Simulation summary

| Crystal | Symmetry | Case | observed | Method | Volume [Å³ per atom] |
|---|---|---|---|---|---|
| C10H14FeN4O12 | P-1 | at 4 GPa | C10H14FeN4O12 (P-1) at ambient pressure: volume = 9.23 Å³/atom (292 K, diffraction) | rVV10 | 7.9 |
| LaY2O4 | Cmcm | - | - | HSE06 | 14.7 |
| MnTaMoIr | F4̄3m | - | - | PET-OMat-S (machine-learned potential) | 15.3 |
| Ca₂Ir₂Al | Immm | - | - | r²SCAN | 20.5 |
| Hf₅AlRh₄ | P4/mmm | - | - | GGA-PBEsol | 17.1 |
| YAgPb | P6₃/mmc | - | - | r²SCAN+rVV10 | 24.3 |
| VMn2GaO6 | R3 | - | - | r²SCAN | 10.1 |
| In₃Al₂N₂As₃ | R3m | -1.2% biaxial strain in the (0001) plane | - | SevenNet-0 (machine-learned potential) | 21.0 |
| ZrTiO4 | P-421m | - | - | PET-OMat-S (machine-learned potential) | 11.9 |
| WZ InP | - | -1.6% biaxial strain in the (10-10) plane | unstrained InP (F-43m): volume = 25.03 Å³/atom (diffraction) | GGA-PBEsol | 24.9 |
| Lu₂S₃ | R3̄m | +2% biaxial strain in the (0001) plane | - | MACE-MPA-0+D3(BJ) (machine-learned potential) | 25.0 |
| ZrTiIr | Imma | +0.5% biaxial strain in the (001) plane | - | GGA-PBEsol | 17.1 |
| AuSbSn | R-3m | - | - | LDA | 25.0 |
| Mo₃Se₄Te₂ | P3m1 | at 1 GPa | - | rev-vdW-DF2 | 22.3 |
| GeH₃Cl | Cmc2₁ | at 1 GPa | - | rev-vdW-DF2 | 14.5 |
| Pb₂BiTaO₆ | C2/m | -1% biaxial strain in the (100) plane | - | rev-vdW-DF2 | 15.2 |